DFT results

antifluorite Li₂Se, (110)-plane biaxial strain: +1%
functional: r²SCAN
volume: 18.3 Å³/atom
observed: unstrained Li2Se (Fm-3m): volume 18.05 Å³/atom (diffraction)

ZrSi₂O₆ [C222], external pressure of 1.5 GPa
functional: PET-OMAD-S (machine-learned potential)
volume: 16.9 Å³/atom

Mo2S3Se [Pmn21], +1.5% biaxial strain in the (010) plane
functional: PBE+D3(BJ)
volume: 18.4 Å³/atom

scandium aluminum oxide ScAlO₃ [R32]
functional: revPBE
volume: 10.5 Å³/atom
observed: ScAlO3 (Pnma): volume 9.30 Å³/atom (293 K, diffraction)

Nb₂SSe₂Te [P3m1], (0001)-plane biaxial strain: -0.5%
functional: optB88-vdW
volume: 23.4 Å³/atom

body-centered cubic Ni
functional: r²SCAN
volume: 10.6 Å³/atom
observed: Ni (Fm-3m): volume 10.94 Å³/atom (293 K, diffraction)

indium aluminum nitride InAlN₂ [P3m1], +1.5% [11̄00] uniaxial strain
functional: PBE+D3(BJ)
volume: 13.2 Å³/atom

IrNiGeSi [Pmn2₁]
functional: GGA-PBEsol
volume: 13.8 Å³/atom